[LDA] monoclinic MgZnO2 (Cm), Cm-type order, 44% pairs of dissimilar atoms: calculated band gap = 1.72 eV; vs measured: Mg0.5Zn0.5O (alloy): band gap 4.5 eV (film)
[PBE] B3 zinc(II) oxide: bulk modulus = 127 GPa; vs measured: ZnO (P63mc): bulk modulus 143 GPa
[r2SCAN] tetragonal BaSr2Zr3O9 (P4/mmm): volume = 14.5 Å³/atom
[LDA] cubic TaNbCr4 (F-43m): density of states within about 0.2 eV of the Fermi level = 1.103 states/eV per atom
[PBEsol] monoclinic V2TaNbO8 (C2/m): density of states within about 0.4 eV of the Fermi level = 0.525 states/eV per atom, spin polarisation near the Fermi level = 78.99 %, largest spin moment on one atom = 1.475 μB
[PBE] monoclinic Si3C (P2_1/m): density of states within about 0.2 eV of the Fermi level = 0.159 states/eV per atom
[PET-MAD-S 1.6+D3(BJ) (machine-learned potential)] hexagonal Ga2TeSe (P6_3mc), +3% biaxial strain parallel to (0001), zero out-of-plane strain: energy relative to the unstrained cell = 14.86 meV/atom, mean in-plane stress, positive in tension = 2.759 GPa
[r2SCAN] zinc-blende tantalum monocarbide: density of states within about 0.2 eV of the Fermi level = 0.359 states/eV per atom, mean Fermi velocity = 6.973 10⁵ m/s